Computed values

| formula | space group | case | functional | remark | result | experiment |
|---|---|---|---|---|---|---|
| half-Heusler MnPtSn | - | - | LDA | - | DOS within ~0.2 eV of E_F 0.655 states/eV per atom; average band velocity magnitude at E_F 4.670 10⁵ m/s; spin polarization near the Fermi level -18.18 %; maximum spin magnetic moment on a single atom 3.508 μ_B | ordered moment 3.52 μB (cubic half-Heusler, for Mn, 2 K, powder neutron diffraction) |
| Na4WO5 | I4 | - | SevenNet-l3i5 (machine-learned potential) | without LO-TO splitting | highest optical phonon frequency at Γ 754 1/cm | - |
| Mn3Al2B2 | Cmmm | in the ferromagnetic phase | PBEsol | - | cell volume per atom 10 Å³ per atom | - |
| HfCo4Ge6 | I-42m | uniaxially strained by -0.5% along [110] | LDA | - | DOS within ~0.4 eV of E_F 0.519 states/eV per atom | - |
| Al2GeS | I-42d | - | PBEsol | - | imaginary refractive index (193 nm) 2.304 | - |
| Mg3CdSn2O6 | P4mm | - | r2SCAN+rVV10 | - | ΔE_f -1.8 eV per atom | - |
| ScNbMnFe | P42/mmc | under biaxial strain of +4.5% in the (001) plane | AM05 | - | cell volume per atom 15 Å³ per atom | - |
| C14H18Br2N2Pd | P-1 | at 4 GPa | rVV10 | - | CBM effective mass 3.46 m₀ | - |